Relaxed structures from a DFT study of P on O's site in Pb2ZrTiO6 (R3m)

They can include metastable forms and reference structures, such as a clean host or a free molecule. Learned potentials proposed many of the starting structures, and made any amorphous part.

A periodic cell (O35PPb12Ti6Zr6, charge -1), relaxed in r2SCAN with forces of up to 0.16 eV/Å left:
60
Lattice="5.7339 -6.621 -4.7477 -2.867 8.2762 -4.7477 5.7339 6.621 4.7477" pbc="T T T"
O 4.173 2.556 -7.681
O 3.037 0.073 -7.559
Ti 2.794 1.668 -6.283
O 4.432 1.048 -5.495
O 5.633 -1.587 -5.406
O 1.655 5.98 -5.361
O 2.89 3.341 -5.295
O 7.631 5.914 -5.289
O -1.122 5.609 -5.166
O 4.517 -4.184 -5.12
O 1.638 0.749 -5.133
Pb 5.785 3.347 -4.944
O 4.801 5.622 -4.86
Zr 5.455 0.107 -4.052
Zr 2.907 4.971 -3.924
Zr 8.667 4.919 -3.805
O 3.992 -0.696 -2.975
O 3.028 -3.242 -2.856
O 5.798 1.809 -2.925
O 1.363 4.151 -2.915
O 7.045 4.205 -2.87
O 3.073 6.68 -2.816
O 1.436 8.849 -2.824
O 7.198 8.983 -2.754
O 4.21 9.109 -2.811
O 0.235 1.679 -2.725
O 4.285 4.016 -2.683
Pb 5.543 -3.437 -2.641
P 7.067 -1.056 -2.602
Pb 8.311 1.465 -2.603
Pb -0.016 6.709 -2.605
Pb 2.717 1.785 -2.47
Pb 5.601 6.561 -2.53
Ti 2.884 -1.632 -1.517
Ti -0.045 3.325 -1.489
Ti 5.668 3.317 -1.543
Ti 2.871 8.282 -1.524
Ti 8.859 -1.769 -1.296
O 7.261 2.419 -0.617
O 2.838 0.001 -0.547
O 1.591 2.718 -0.495
O 5.837 4.921 -0.501
O 1.529 7.349 -0.536
O 4.36 7.512 -0.477
O 2.798 9.905 -0.538
O 8.856 -0.09 -0.359
O 4.465 2.371 -0.45
Pb 5.616 0.039 -0.166
Pb 2.677 5.093 -0.172
Pb 8.387 4.922 -0.102
Pb 5.726 9.957 -0.067
Zr 8.566 1.609 0.84
Zr 2.89 1.715 0.906
Zr 5.694 6.614 0.897
O 4.41 10.522 1.901
O 7.138 5.542 1.976
O 4.287 5.725 1.963
O 3.215 3.209 2.211
Pb 5.776 3.354 2.241
Pb 5.723 6.651 4.644

A periodic cell (O77PPb26Ti13Zr13, charge -1), relaxed in r2SCAN:
130
Lattice="11.4679 -3.3105 4.7477 8.6009 1.6552 -9.4954 2.867 8.2762 9.4954" pbc="T T T"
O 9.941 2.498 -7.613
Ti 8.562 1.63 -6.229
O 12.966 0.788 -5.286
O 10.102 0.927 -5.303
O 15.809 0.87 -5.291
O 8.546 3.318 -5.309
O 7.261 0.779 -5.231
Pb 11.413 3.301 -4.789
Zr 11.442 0.024 -3.863
Zr 17.221 -0.037 -3.85
Zr 8.618 4.97 -3.876
O 18.732 -0.943 -2.86
O 11.553 1.773 -2.862
O 7.034 4.191 -2.887
O 12.763 4.183 -2.913
O 12.937 -0.908 -2.842
O 15.652 -0.795 -2.849
O 5.884 1.749 -2.833
O 17.366 1.708 -2.836
O 10.071 3.996 -2.846
Pb 14.351 1.682 -2.459
Pb 8.539 1.674 -2.413
Pb 11.47 6.594 -2.429
Ti 14.313 -1.65 -1.522
Ti 5.695 3.338 -1.509
Ti 11.467 3.301 -1.493
Ti 17.192 3.303 -1.515
O 2.778 0.008 -0.576
O 4.371 2.4 -0.56
O 12.996 2.536 -0.609
O 18.738 2.593 -0.589
O 11.485 4.961 -0.579
O 17.108 4.951 -0.574
O 10.079 7.503 -0.56
O 14.301 -0.06 -0.54
O 8.539 0.038 -0.549
O 15.893 2.326 -0.524
O 10.137 2.41 -0.492
O 7.235 2.663 -0.493
O 12.988 7.361 -0.532
Pb 11.424 -0.028 -0.056
Pb 14.297 5.002 -0.083
Pb 8.434 5.086 -0.11
Pb 5.748 -0.014 -0.041
Pb 17.192 0.021 -0.044
Pb 11.472 9.896 -0.02
Zr 2.859 1.626 0.866
Zr 14.322 1.646 0.867
Zr 8.616 1.699 0.922
Zr 11.417 6.603 0.887
O 15.565 5.891 1.777
O 11.655 -1.597 1.898
O 10.081 0.582 1.852
O 15.795 0.638 1.856
O 4.352 0.665 1.868
O 7.084 0.787 1.871
O 12.788 0.832 1.881
O 3.055 3.393 1.872
O 14.471 3.393 1.854
O 20.213 3.417 1.852
O 12.914 5.62 1.902
O 18.632 5.621 1.876
O 9.998 5.722 1.928
O 11.609 8.352 1.905
Pb 17.154 3.351 2.15
P 7.047 5.592 2.118
Pb 5.539 3.241 2.164
O 8.921 3.216 2.184
Pb 11.435 3.306 2.25
Pb 8.355 8.098 2.222
Pb 14.279 -1.656 2.279
Pb 8.578 -1.606 2.291
Pb 14.288 8.299 2.29
Ti 11.453 -0.02 3.241
Ti 14.257 5.009 3.207
Ti 20.04 4.969 3.24
Ti 5.742 -0.001 3.25
Ti 8.794 4.84 3.486
O 15.906 4.388 3.941
O 17.002 1.707 4.09
O 18.697 4.009 4.135
O 4.473 4.291 4.102
O 10.093 -0.943 4.177
O 12.962 -0.755 4.191
O 11.409 1.625 4.183
O 5.728 1.669 4.16
O 10.449 4.269 4.192
O 14.268 6.648 4.171
O 19.97 6.587 4.206
O 13.142 3.997 4.312
O 8.812 6.534 4.377
Pb 14.177 1.604 4.62
O 7.588 3.949 4.592
Pb 5.661 6.653 4.641
Pb 8.568 1.623 4.683
Pb 11.397 6.659 4.706
Pb 17.179 6.761 4.652
Zr 16.899 3.459 5.437
Zr 5.745 3.299 5.607
Zr 8.596 8.279 5.634
Zr 11.493 3.296 5.694
O 15.411 2.663 6.496
O 17.223 5.151 6.504
O 9.832 2.554 6.58
O 7.05 7.474 6.635
O 7.112 2.208 6.696
O 12.85 2.182 6.688
O 5.873 5.027 6.664
O 11.616 5.038 6.712
O 4.31 7.283 6.662
O 10.111 7.364 6.698
O 12.814 7.473 6.679
Pb 11.428 -0.04 7.049
Pb 8.518 4.989 7.003
Pb 14.235 5.097 7.053
Ti 14.32 1.675 7.972
Ti 5.727 6.625 7.986
Ti 11.44 6.652 8.027
O 14.239 3.301 8.932
O 15.824 5.692 8.925
O 18.652 5.7 8.876
O 7.239 5.915 8.923
O 13.049 0.703 8.973
O 10.116 5.754 9.002
O 12.973 5.928 8.983
Pb 11.435 3.321 9.463
Zr 14.319 4.946 10.386
Zr 8.575 4.983 10.357
O 12.74 4.196 11.378
O 8.706 6.7 11.407

A periodic cell (O35PPb12Ti6Zr6, charge +3), relaxed in r2SCAN with forces of up to 0.16 eV/Å left:
60
Lattice="5.7339 -6.621 -4.7477 -2.867 8.2762 -4.7477 5.7339 6.621 4.7477" pbc="T T T"
O 4.26 2.404 -7.577
Ti 2.88 1.673 -6.279
Ti 5.785 6.611 -5.697
O 5.743 -1.646 -5.301
O 2.853 3.324 -5.336
O 7.255 5.555 -5.296
O 1.394 5.797 -5.299
O 4.222 0.832 -5.215
O 4.247 5.945 -5.05
Pb 5.853 3.258 -4.786
Zr 5.647 0.031 -4.022
Zr 2.805 4.891 -4.007
Zr 8.659 5.025 -3.82
P 8.134 -1.361 -3.136
O 4.317 4.052 -2.866
O 4.26 -0.881 -2.842
O 5.7 1.682 -2.804
O 1.342 3.998 -2.834
O 7.124 4.011 -2.84
O 2.608 6.664 -2.81
O 8.454 6.736 -2.781
O 4.197 8.998 -2.825
O 1.492 9.207 -2.823
O 7.292 9.191 -2.815
Pb 5.415 -3.41 -2.574
Pb 0.13 6.765 -2.583
Pb 2.984 1.654 -2.508
Pb 8.776 1.894 -2.492
Pb 5.881 6.648 -2.411
Pb 2.947 11.505 -2.408
Ti 2.827 -1.617 -1.471
Ti 5.795 3.247 -1.516
Ti 0.018 3.359 -1.485
Ti 2.875 8.306 -1.489
Pb 3.123 5.014 -0.964
O 4.253 2.531 -0.561
O 5.709 4.963 -0.602
O 4.201 7.324 -0.577
O 1.327 7.596 -0.555
O 2.924 0.024 -0.491
O 1.334 2.379 -0.531
O 7.115 2.483 -0.458
O 10.003 2.559 -0.48
O 7.076 7.514 -0.518
O 2.989 9.892 -0.494
O 4.327 12.443 -0.48
O 8.777 0.037 -0.38
Pb 5.637 -0.014 -0.053
Pb 0.054 0.187 -0.091
Pb 8.604 4.927 -0.038
Pb 5.686 9.861 -0.048
Zr 2.845 1.736 0.832
Zr 5.741 6.597 0.846
Zr 8.539 1.659 0.901
O 2.62 3.653 1.817
O 3.957 5.736 1.787
O 8.611 3.423 1.939
O 7.186 5.728 1.943
O 5.541 8.292 1.909
O 4.348 10.644 1.948

A periodic cell (O35PPb12Ti6Zr6, charge +7), relaxed in r2SCAN with forces of up to 0.18 eV/Å left:
60
Lattice="5.7339 -6.621 -4.7477 -2.867 8.2762 -4.7477 5.7339 6.621 4.7477" pbc="T T T"
O 4.146 2.573 -7.622
Ti 2.846 1.676 -6.314
O 4.18 5.944 -5.474
O 2.695 3.373 -5.401
O 5.835 -1.698 -5.262
O 7.042 5.762 -5.262
O 4.235 0.934 -5.213
O 1.349 5.929 -5.164
Pb 5.965 3.279 -5.055
Pb 0.141 3.318 -4.894
Pb 2.196 7.887 -4.641
Zr 5.563 -0.049 -4.175
Zr 2.937 4.883 -3.98
Zr 8.561 5.013 -3.866
Pb 8.94 1.89 -2.962
O 4.418 3.922 -2.993
O 4.241 -0.877 -2.867
O 7.095 3.892 -2.856
O 1.402 4.111 -2.867
O 2.801 6.705 -2.865
O 7.193 8.92 -2.911
O 1.48 9.119 -2.869
O 8.666 6.717 -2.81
O 4.279 9.11 -2.795
Pb -0.058 6.319 -2.711
Pb 5.783 -3.344 -2.549
O 6.327 1.035 -2.501
Pb 2.78 1.694 -2.527
Pb 5.726 6.889 -2.519
Pb 3.034 11.374 -2.517
Ti 8.683 -1.79 -1.587
Ti 2.753 -1.659 -1.61
Ti 5.598 3.548 -1.603
Ti -0.012 3.254 -1.52
Ti 2.883 8.273 -1.531
P 6.796 0.899 -1.067
O 8.124 0.163 -0.822
O 4.259 2.539 -0.668
O 1.381 2.385 -0.619
O 10.004 2.474 -0.589
O 5.66 4.992 -0.55
O 4.265 7.446 -0.559
O 7.139 7.44 -0.57
O 2.79 9.947 -0.563
O 2.902 0.013 -0.489
O 6.976 2.313 -0.486
O 4.253 12.466 -0.546
O 1.486 7.509 -0.401
Pb 2.909 5.064 -0.347
Pb 8.52 5.119 -0.159
Pb 0.158 0.034 -0.107
Zr 2.824 1.772 0.815
Zr 8.723 1.747 0.926
Zr 5.683 6.612 0.886
O 2.64 3.588 1.781
O 5.699 8.414 1.828
O 8.54 3.425 1.938
O 7.238 5.814 1.912
O 3.96 5.903 1.857
O 4.396 10.789 1.895

A periodic cell (O35PPb12Ti6Zr6, charge +7), relaxed in r2SCAN with forces of up to 0.34 eV/Å left:
60
Lattice="5.7339 -6.621 -4.7477 -2.867 8.2762 -4.7477 5.7339 6.621 4.7477" pbc="T T T"
O 4.162 2.576 -7.549
Pb 2.656 4.71 -7.298
Ti 2.887 1.69 -6.284
Ti 5.738 6.156 -6.17
O 5.992 -1.531 -5.433
O 2.693 3.299 -5.326
O 7.313 6.157 -5.305
O 4.436 -4.011 -5.197
O 4.356 0.981 -5.192
O 1.402 5.844 -5.169
O 4.544 5.448 -5.069
Pb 0.037 3.471 -4.975
Pb 5.778 3.219 -4.853
Zr 5.409 -0.275 -4.053
Zr 8.564 5.122 -3.951
Zr 2.873 4.975 -3.88
O 6.95 0.99 -3.309
O 4.171 9.024 -3.096
O 4.345 3.727 -2.861
O 7.044 4.143 -2.876
O -1.27 4.299 -2.876
O 7.118 8.998 -2.921
O 7.092 -1.325 -2.774
O 4.09 -0.869 -2.792
O 1.492 3.967 -2.808
Pb -0.025 6.578 -2.816
O 8.664 6.784 -2.831
O 1.441 8.811 -2.832
P 7.895 -0.021 -2.603
Pb 2.803 1.769 -2.573
Pb 8.952 2.482 -2.551
O 2.802 6.519 -2.509
Pb 5.838 6.86 -2.544
Ti 3.072 8.442 -1.755
Ti 2.804 -1.636 -1.486
Ti 0.172 3.32 -1.492
Ti 5.702 3.485 -1.449
O 8.154 0.07 -1.08
O 4.416 7.676 -0.661
O 4.463 2.257 -0.587
O 7.214 2.717 -0.577
Pb 2.884 4.899 -0.598
O 2.775 9.929 -0.609
O 2.752 -0.063 -0.462
O 1.538 2.571 -0.482
O 5.521 4.994 -0.468
O 7.187 7.359 -0.521
O 4.318 12.375 -0.538
Pb 5.475 0.06 -0.221
Pb 0.08 0.108 -0.127
Pb 8.24 5.078 -0.104
Zr 8.594 1.795 0.729
Zr 5.655 6.813 0.804
Zr 2.897 1.619 0.877
O 3.549 6.286 1.559
O 7.019 5.657 1.89
O 3.215 3.276 2.049
O 8.582 3.323 1.971
O 5.725 8.413 1.989
Pb 5.872 3.382 2.159

A periodic cell (O77PPb26Ti13Zr13, charge +7), relaxed in r2SCAN:
130
Lattice="11.4679 -3.3105 4.7477 8.6009 1.6552 -9.4954 2.867 8.2762 9.4954" pbc="T T T"
O 9.973 2.439 -7.584
Ti 8.805 1.707 -6.184
O 12.995 0.65 -5.297
O 15.789 0.86 -5.323
O 8.695 3.335 -5.267
O 7.32 0.817 -5.17
O 10.145 0.887 -5.236
Pb 11.431 3.331 -4.763
Zr 17.167 0.055 -3.97
Zr 8.619 5.066 -3.905
Zr 11.571 -0.028 -3.824
O 15.677 -0.9 -2.857
O 17.252 1.739 -2.867
O 7.088 4.043 -2.934
O 18.777 -0.7 -2.849
O 11.537 1.708 -2.81
O 12.722 4.126 -2.81
O 5.804 1.632 -2.699
O 9.97 4.005 -2.744
Pb 8.691 1.744 -2.585
Pb 11.647 6.766 -2.556
Pb 14.385 1.819 -2.451
Ti 5.733 3.251 -1.54
Ti 11.529 3.324 -1.458
Ti 17.188 3.376 -1.526
Ti 14.374 -1.485 -1.432
Pb 8.752 4.778 -0.686
O 10.186 7.643 -0.718
O 2.843 0.025 -0.629
O 8.472 -0.024 -0.582
O 14.203 0.018 -0.493
O 15.85 2.342 -0.509
O 10.104 2.381 -0.516
O 4.375 2.502 -0.485
O 18.607 2.467 -0.52
O 7.249 2.612 -0.527
O 12.96 2.57 -0.512
O 11.296 4.938 -0.464
O 12.967 7.402 -0.495
O 17.096 4.882 -0.429
Pb 5.73 -0.011 -0.085
Pb 11.465 0.151 -0.104
Pb 17.253 0.217 -0.108
Pb 14.349 5.07 -0.059
Zr 2.854 1.615 0.85
Zr 8.572 1.657 0.815
Zr 11.477 6.725 0.763
Zr 14.394 1.706 0.924
Zr 17.245 6.614 0.889
O 9.382 6.193 1.493
O 10.052 0.564 1.81
O 7.133 5.181 1.814
O 11.687 -1.561 1.909
O 15.819 0.629 1.875
O 4.391 0.755 1.896
O 7.103 0.766 1.902
O 12.754 0.944 1.888
O 2.967 3.355 1.925
Pb 17.325 3.394 1.922
O 14.403 3.459 1.92
O 12.796 5.703 1.943
O 15.556 5.922 1.855
O 11.458 8.404 1.916
P 7.957 6.459 2.007
Pb 8.549 -1.434 2.139
O 8.95 3.206 2.109
O 18.508 5.585 2.14
Pb 11.661 3.267 2.185
O 19.865 3.291 2.236
Pb 14.304 -1.577 2.27
Pb 5.424 3.137 2.266
Pb 14.4 8.19 2.26
Pb 8.961 9.015 2.312
Ti 20.28 5.145 3.007
Ti 5.7 0.017 3.231
Ti 11.407 0.007 3.184
Ti 14.301 4.994 3.242
Ti 8.618 4.448 3.381
O 8.161 6.558 3.548
O 17.253 1.716 4.005
O 10.051 -0.854 4.16
O 12.95 -0.699 4.212
O 5.618 1.6 4.243
O 11.396 1.671 4.151
O 13.001 4.072 4.246
O 4.317 4.18 4.218
O 15.915 4.375 4.21
O 14.213 6.636 4.185
O 20.052 6.562 4.232
O 10.15 4.42 4.313
O 7.306 3.902 4.433
Pb 17.243 6.788 4.475
Pb 11.487 -3.256 4.646
Pb 14.044 1.458 4.632
Pb 11.582 6.726 4.595
Pb 8.557 1.536 4.733
Pb 5.614 6.647 4.681
Zr 16.875 3.065 5.346
Zr 11.465 3.29 5.606
Zr 8.593 8.392 5.613
Zr 5.678 3.304 5.674
O 18.561 4.2 6.016
O 10.011 7.152 6.537
O 7.071 7.322 6.519
O 12.896 2.258 6.632
O 15.887 7.113 6.599
O 4.28 7.278 6.61
O 12.781 7.415 6.596
O 7.1 2.262 6.739
O 9.876 2.505 6.661
O 15.628 2.495 6.677
O 5.692 5.015 6.71
O 11.654 4.915 6.796
Pb 14.235 5.015 6.944
Pb 11.363 -0.057 7.015
Pb 8.633 5.121 7.008
Ti 11.465 6.684 7.925
Ti 14.285 1.651 8.009
Ti 5.802 6.637 7.962
O 14.19 3.323 8.89
O 15.916 5.616 8.868
O 7.234 5.88 8.917
O 12.944 5.888 8.925
O 18.679 5.875 8.944
O 12.949 0.818 9.044
Pb 11.588 3.575 9.021
O 10.113 5.665 8.962
Zr 14.411 5.084 10.261
O 12.736 4.195 11.214
O 8.663 6.7 11.39

A periodic cell (O35PPb12Ti6Zr6, charge +6, atomic moments summing to 0.8 μB), relaxed in r2SCAN with forces of up to 0.26 eV/Å left:
60
Lattice="5.7339 -6.621 -4.7477 -2.867 8.2762 -4.7477 5.7339 6.621 4.7477" pbc="T T T"
O 4.178 2.495 -7.59
Ti 2.917 1.692 -6.345
O 4.162 5.968 -5.443
O 2.763 3.305 -5.342
O 7.05 5.717 -5.258
O 5.933 -1.723 -5.212
O 4.232 0.833 -5.202
Pb 6.095 3.144 -5.162
O 1.306 5.744 -5.188
Pb 0.222 3.337 -4.89
Pb 2.203 7.864 -4.638
Zr 5.588 -0.077 -4.123
Zr 3.008 4.871 -3.962
Zr 8.614 4.987 -3.874
Pb 8.983 1.877 -3.009
O 4.429 3.887 -2.929
O 7.15 3.939 -2.782
O 1.446 4.091 -2.843
O 8.61 6.684 -2.808
O 7.186 8.924 -2.84
O 4.247 9.062 -2.818
O 4.366 -0.936 -2.743
Pb 0.066 6.274 -2.674
O 2.836 6.598 -2.725
O 1.427 9.172 -2.701
Pb 5.737 -3.287 -2.523
O 6.406 1.111 -2.528
Pb 2.793 1.669 -2.503
Pb 5.865 6.837 -2.502
Pb 3.063 11.342 -2.539
Ti 8.707 -1.812 -1.581
Ti 2.796 -1.694 -1.599
Ti 5.653 3.505 -1.593
Ti 2.982 8.234 -1.562
Ti 0.016 3.229 -1.496
P 6.846 0.898 -1.076
O 8.207 0.176 -0.876
O 1.426 2.395 -0.59
O 4.312 2.455 -0.613
O 7.173 7.35 -0.563
O 4.227 12.455 -0.564
O 2.768 -0.021 -0.506
O 7.07 2.326 -0.506
O 10.072 2.469 -0.53
O 5.705 4.946 -0.531
O 4.302 7.438 -0.504
O 2.843 9.901 -0.501
Pb 2.912 5.061 -0.39
O 1.495 7.472 -0.391
Pb 8.465 5.172 -0.269
Pb 0.25 -0.024 -0.132
Zr 2.872 1.757 0.825
Zr 8.749 1.725 0.915
Zr 5.719 6.591 0.904
O 2.61 3.552 1.818
O 7.291 5.75 1.86
O 4.023 5.835 1.882
O 5.764 8.366 1.889
O 4.443 10.783 1.931
O 8.53 3.367 1.951

A periodic cell (O35PPb12Ti6Zr6, charge +6, atomic moments summing to 0.8 μB), relaxed in r2SCAN with forces of up to 0.23 eV/Å left:
60
Lattice="5.7339 -6.621 -4.7477 -2.867 8.2762 -4.7477 5.7339 6.621 4.7477" pbc="T T T"
O 4.213 2.415 -7.59
Ti 2.909 1.706 -6.356
O 4.155 5.97 -5.442
O 2.768 3.294 -5.344
O 5.93 -1.73 -5.192
O 4.2 0.815 -5.168
O 7.036 5.699 -5.245
Pb 6.069 3.191 -5.104
O 1.292 5.711 -5.136
Pb 0.197 3.361 -4.899
Pb 2.207 7.836 -4.679
Zr 5.569 -0.082 -4.107
Zr 2.983 4.871 -3.954
Zr 8.622 5 -3.908
Pb 8.995 1.895 -2.988
O 4.459 3.881 -2.968
O 7.217 8.899 -2.89
O 7.172 3.914 -2.791
O 1.496 4.023 -2.795
O 4.28 9.05 -2.811
O 4.448 -0.964 -2.653
Pb -0.004 6.358 -2.69
O 2.839 6.589 -2.719
O 8.634 6.613 -2.725
O 1.454 9.165 -2.724
Pb 3.059 11.291 -2.561
Pb 5.706 -3.246 -2.514
O 6.415 1.124 -2.539
Pb 2.753 1.706 -2.531
Pb 5.794 6.874 -2.516
Ti 8.707 -1.822 -1.586
Ti 2.776 -1.677 -1.636
Ti 5.646 3.497 -1.601
Ti 0.019 3.245 -1.498
Ti 2.935 8.212 -1.545
P 6.852 0.895 -1.087
O 8.209 0.173 -0.887
O 1.393 2.354 -0.56
O 4.297 2.489 -0.612
O 10.06 2.464 -0.555
O 5.729 4.945 -0.551
O 7.147 7.361 -0.573
O 4.234 12.463 -0.562
O 2.785 -0.029 -0.497
O 7.064 2.319 -0.5
O 4.284 7.423 -0.501
O 2.847 9.894 -0.509
Pb 2.893 5.044 -0.397
Pb 8.41 5.216 -0.45
O 1.472 7.465 -0.411
Pb 0.242 0.041 -0.173
Zr 2.875 1.741 0.828
Zr 8.754 1.73 0.914
Zr 5.715 6.585 0.895
O 2.609 3.536 1.825
O 4.037 5.809 1.889
O 7.31 5.757 1.857
O 5.772 8.342 1.902
O 4.474 10.778 1.909
O 8.57 3.347 1.99

A periodic cell (O35PPb12Ti6Zr6, charge +5), relaxed in r2SCAN with forces of up to 0.16 eV/Å left:
60
Lattice="5.7339 -6.621 -4.7477 -2.867 8.2762 -4.7477 5.7339 6.621 4.7477" pbc="T T T"
O 4.107 2.56 -7.626
Ti 2.809 1.738 -6.36
Ti 5.786 5.565 -6.106
O 7.4 6.037 -5.487
O 4.102 0.763 -5.373
O 6.005 -1.497 -5.284
O 2.673 3.33 -5.327
O 1.425 5.867 -5.276
O 4.451 -4 -5.202
Pb 6.037 2.942 -5.097
Pb 0.099 3.486 -4.972
O 4.565 5.735 -4.742
Zr 5.453 -0.024 -4.119
Zr 8.544 5.099 -3.984
Zr 2.917 4.972 -3.885
O 8.428 6.818 -2.961
O 4.174 9.084 -3.03
O 7.034 0.723 -2.925
O 1.244 4.179 -2.902
O 6.94 4.157 -2.903
O 7.089 9.075 -2.924
O 4.22 -0.728 -2.789
Pb 0.042 6.481 -2.841
Pb 8.886 2.417 -2.663
O -1.4 4.4 -2.739
Pb 5.796 6.831 -2.662
O 1.381 8.905 -2.729
Pb 5.398 -3.404 -2.625
O 4.124 3.888 -2.601
O 2.685 6.61 -2.591
Pb 2.841 1.749 -2.511
O 7.316 -1.577 -2.385
P 8.059 -0.244 -2.275
Ti 3.055 8.394 -1.769
Ti 2.78 -1.621 -1.552
Ti 0.129 3.395 -1.512
Ti 5.694 3.497 -1.477
O 8.355 0.172 -0.829
O 4.543 2.121 -0.707
O 1.592 2.636 -0.607
O 7.223 2.764 -0.588
O 7.092 7.407 -0.561
O 4.293 7.559 -0.625
O 2.783 -0.023 -0.53
Pb 2.938 4.911 -0.463
O 2.75 9.859 -0.514
O 4.388 12.394 -0.49
Pb 5.518 -0.041 -0.303
O 5.499 4.923 -0.348
Pb 8.34 5.18 -0.218
Zr 8.565 1.817 0.674
Zr 2.873 1.577 0.849
Zr 5.653 6.842 0.797
O 3.385 3.367 1.624
O 3.667 6.293 1.731
O 8.653 3.425 1.91
O 7.057 5.701 1.896
O 5.705 8.491 1.938
Pb 5.85 3.429 2.009
Pb 5.709 6.709 4.587

A periodic cell (O77PPb26Ti13Zr13, charge +5), relaxed in r2SCAN with forces of up to 0.11 eV/Å left:
130
Lattice="11.4679 -3.3105 4.7477 8.6009 1.6552 -9.4954 2.867 8.2762 9.4954" pbc="T T T"
O 9.977 2.457 -7.557
Ti 8.827 1.646 -6.162
O 12.917 0.752 -5.287
O 7.328 0.784 -5.173
O 10.147 0.871 -5.211
O 8.645 3.283 -5.243
Pb 11.557 3.141 -4.774
Zr 17.12 0.03 -3.948
Zr 8.679 4.972 -3.925
Zr 11.665 -0.146 -3.812
O 18.771 -0.701 -2.868
O 17.252 1.72 -2.87
O 15.709 -0.902 -2.775
O 11.509 1.655 -2.818
O 12.722 4.081 -2.793
O 7.064 4.186 -2.797
O 5.885 1.638 -2.721
O 9.977 3.996 -2.689
Pb 8.851 1.561 -2.581
Pb 11.661 6.69 -2.549
Pb 14.425 1.764 -2.41
Ti 5.76 3.198 -1.508
Ti 17.222 3.347 -1.48
Ti 14.4 -1.532 -1.408
Ti 11.531 3.302 -1.437
Pb 8.71 4.728 -0.651
O 10.169 7.577 -0.677
O 2.765 -0.038 -0.565
O 8.467 -0.047 -0.59
O 18.639 2.413 -0.572
O 4.393 2.318 -0.523
O 10.119 2.327 -0.517
O 15.839 2.285 -0.523
O 12.966 2.525 -0.499
O 7.259 2.613 -0.474
O 17.084 4.906 -0.494
O 12.934 7.344 -0.489
O 14.201 -0.045 -0.432
O 11.28 4.891 -0.413
Pb 5.769 -0.013 -0.086
Pb 11.534 0.114 -0.075
Pb 17.282 0.223 -0.03
Pb 14.385 5.018 -0.009
Zr 8.597 1.595 0.819
Zr 11.483 6.689 0.801
Zr 2.885 1.589 0.863
Zr 14.438 1.693 0.959
O 9.328 6.279 1.564
O 10.065 0.527 1.83
O 11.708 -1.584 1.916
O 15.798 0.563 1.921
O 4.397 0.75 1.912
O 7.084 0.754 1.875
O 12.767 0.926 1.903
O 3.04 3.375 1.879
O 7.164 5.176 1.89
O 18.656 5.734 1.943
O 15.622 5.854 1.947
O 11.481 8.404 1.913
O 14.345 3.432 1.956
O 20.058 3.388 1.956
O 12.821 5.697 1.952
O 8.951 3.182 2.075
Pb 8.605 -1.513 2.158
Pb 11.685 3.212 2.224
Pb 17.595 3.44 2.246
P 7.932 6.473 2.191
Pb 14.346 -1.599 2.273
Pb 5.488 3.069 2.272
Pb 14.448 8.132 2.299
Pb 8.999 9.005 2.318
Ti 20.296 5.056 3.09
Ti 11.429 -0.028 3.215
Ti 5.709 -0.061 3.252
Ti 14.276 4.943 3.289
Ti 8.622 4.375 3.396
O 8.225 6.474 3.718
O 10.066 -0.921 4.156
O 7.227 -0.756 4.166
O 12.966 -0.73 4.222
O 17.041 1.53 4.231
O 5.598 1.576 4.246
O 11.382 1.622 4.188
O 12.912 4.048 4.229
O 4.334 4.153 4.239
O 14.177 6.616 4.209
O 10.136 4.326 4.335
Pb 17.513 6.269 4.268
O 19.976 6.524 4.27
O 7.295 3.837 4.439
O 15.677 4.278 4.411
Pb 11.549 -3.247 4.68
Pb 8.585 1.494 4.747
Pb 14.102 1.465 4.66
Pb 5.613 6.623 4.702
Pb 11.583 6.63 4.675
Zr 16.924 3.068 5.4
Zr 8.613 8.362 5.632
Zr 5.691 3.248 5.696
Zr 11.473 3.253 5.664
O 18.403 4.235 6.466
O 10.008 7.133 6.537
O 12.952 2.278 6.643
O 4.282 7.229 6.647
O 7.064 7.342 6.589
O 12.778 7.455 6.614
O 9.862 2.483 6.672
O 5.694 4.973 6.724
O 11.648 4.961 6.729
O 15.888 7.053 6.692
O 7.093 2.206 6.752
O 15.668 2.58 6.788
Pb 11.363 -0.129 7.017
Pb 14.29 4.891 6.99
Pb 8.647 5.073 7.008
Ti 14.33 1.607 8.031
Ti 5.781 6.616 7.972
Ti 11.493 6.604 7.953
O 15.938 5.534 8.903
O 10.088 5.673 8.928
O 7.189 5.828 8.938
O 12.959 0.756 8.99
O 14.174 3.261 8.979
O 18.697 5.845 8.996
O 12.939 5.859 8.959
Pb 11.606 3.435 9.262
Zr 8.616 4.961 10.333
Zr 14.415 5.039 10.302
O 12.754 4.225 11.281
O 8.615 6.691 11.399
